First-principles data

[PET-OMat-S+D3(BJ) (machine-learned potential)] AlPS₄ (aluminium thiophosphate) (C2/m, No. 12): average volume per atom = 19.8 A^3/atom [observed: AlPS4 (P222): volume = 23.99 Å³/atom (diffraction)]
[WC] Ga14Se7Bi2Te12 (P1), far pair: theoretical widest DOS gap near the Fermi level E_F = 0.730 eV, theoretical ε(lowest unoccupied) − ε(highest occupied) = 0.000 eV